Experiment gives LaCuO2 (R-3m) a volume of 18.10 Å³/atom (diffraction). With GGA-PBEsol, we obtain for delafossite LaCuO2 (space group R-3m) an atomic volume of 18 Å³ per atom. Calculations on Ti2ZnN2 (space group P4mm) with GGA-PBE yield an atomic volume of 15 Å³ per atom. When unstrained Sn (I4/mmm) is measured, the volume is 29.51 Å³/atom (diffraction). With DFT-LDA, we obtain for bct elemental tin (space group I4/mmm) (-1.2% biaxial strain in the (110) plane) an atomic volume of 26 Å³ per atom. With revPBE, we obtain for Al3GaN4 (space group Pm-3m) (at 16 GPa) an atomic volume of 8 Å³ per atom. Measurements on Pt (Fm-3m) at ambient pressure find a volume of 15.09 Å³/atom (diffraction). With AM05, we obtain for fcc platinum (at 15 GPa) an atomic volume of 14 Å³ per atom. Calculations on Hg3Zn3STe5 (space group P3m1) with GGA-PBEsol yield an atomic volume of 30 Å³ per atom. Experiment gives AgNO3 (Pbca) a volume of 12.97 Å³/atom (diffraction). Calculations on lunar caustic (AgNO3) (space group R-3c) with GGA-PBEsol yield an atomic volume of 13 Å³ per atom. Calculations on V3CN2 (space group C2/m) with r²SCAN yield an atomic volume of 9 Å³ per atom. Calculations on HfTi3O8 (space group C2/m) (-0.75% uniaxial strain along [001]) with r²SCAN yield an atomic volume of 11 Å³ per atom. With PET-OMAD-S (machine-learned potential), we obtain for Mg2CdO3 (space group C2/m) (-1.5% biaxial strain in the (100) plane) an atomic volume of 10 Å³ per atom. With GGA-PBEsol, we obtain for SrZnRuO4 (space group I4mm) an atomic volume of 12 Å³ per atom. With MACE-MPA-0 (machine-learned potential), we obtain for ZrHf2NbSi4 (space group Pmmm) an atomic volume of 17 Å³ per atom. Calculations on Sr2TiPbO6 (space group Amm2) with SevenNet-l3i5 (machine-learned potential) yield an atomic volume of 14 Å³ per atom. Calculations on SnWO5 (space group I4mm) (at 12 GPa) with DFT-LDA yield an atomic volume of 16 Å³ per atom. Calculations on Ni3N (space group P6322) with GGA-PBE yield an atomic volume of 10 Å³ per atom. Calculations on InGa2N3 (space group I-4m2) with GGA-PBEsol yield an atomic volume of 13 Å³ per atom.